Computed values

formula; space group; system; theory; volume per atom [Å3/atom]; measured
tetragonal carbon dioxide (CO2); No. 136; at 2 GPa; r²SCAN+D3(BJ); 12.2; CO2 (Pa-3) at ambient pressure: volume 14.82 Å³/atom (150 K, diffraction)